{"formula": "wurtz-kesterite SnZnLi2Se4", "xc": "r2SCAN0", "mean atomic volume [A^3/atom]": 24.6, "lab value": "volume = 24.45 Å³/atom (296 K, diffraction)"}
{"formula": "zinc-blende BeSe", "sg": "F-43m", "xc": "B3LYP", "mean atomic volume [A^3/atom]": 17.6}
{"formula": "AlNb4C3 MAX phase", "xc": "revPBE+D3", "mean atomic volume [A^3/atom]": 12.5}
{"formula": "rock-salt KBr", "sg": "Fm-3m", "xc": "optB86b-vdW", "mean atomic volume [A^3/atom]": 35.3, "lab value": "volume = 35.69 Å³/atom (diffraction)"}
{"formula": "ThSi2-type BaGe2", "xc": "RPBE", "mean atomic volume [A^3/atom]": 29.8, "lab value": "volume = 27.76 Å³/atom (diffraction)"}
{"formula": "monoclinic FeTe2O5Br", "sg": "P21/c, No. 14", "xc": "r²SCAN", "mean atomic volume [A^3/atom]": 17.1, "lab value": "volume = 16.67 Å³/atom (291 K, diffraction)"}
{"formula": "calcite (CaCO3)", "xc": "HSE06", "mean atomic volume [A^3/atom]": 12.4, "lab value": "volume = 12.24 Å³/atom (diffraction)"}
{"formula": "α-CaF2", "xc": "revPBE", "mean atomic volume [A^3/atom]": 14.5, "lab value": "volume = 13.59 Å³/atom (diffraction)"}
{"formula": "cubic Yb", "sg": "Fm-3m, No. 225", "xc": "PBE+D3", "mean atomic volume [A^3/atom]": 33.0, "lab value": "Yb (P63/mmc): volume = 41.63 Å³/atom (diffraction)"}
{"formula": "half-Heusler NiHoSb", "xc": "PBEsol", "mean atomic volume [A^3/atom]": 20.2, "lab value": "volume = 20.74 Å³/atom (diffraction)"}
{"formula": "rhombohedral AlPrO3", "xc": "vdW-DF2", "mean atomic volume [A^3/atom]": 11.5, "lab value": "volume = 10.78 Å³/atom (diffraction)"}
{"formula": "Mn4Nb2O9", "sg": "P-3c1", "xc": "r2SCAN0", "mean atomic volume [A^3/atom]": 11.5, "lab value": "volume = 10.96 Å³/atom (diffraction)"}
{"formula": "Cu2ZnSiS4", "sg": "Pmn21", "xc": "rVV10", "mean atomic volume [A^3/atom]": 18.6, "lab value": "volume = 18.26 Å³/atom (296 K, diffraction)"}
{"formula": "monoclinic VLaO4", "xc": "r2SCAN+D4", "mean atomic volume [A^3/atom]": 13.8, "lab value": "volume = 13.90 Å³/atom (293 K, diffraction)"}
{"formula": "euclase (BeAlSiO5H)", "xc": "LAK", "mean atomic volume [A^3/atom]": 8.7, "lab value": "volume = 8.67 Å³/atom (diffraction)"}
{"formula": "Mn2Sc Laves phase", "xc": "SCAN", "mean atomic volume [A^3/atom]": 16.3}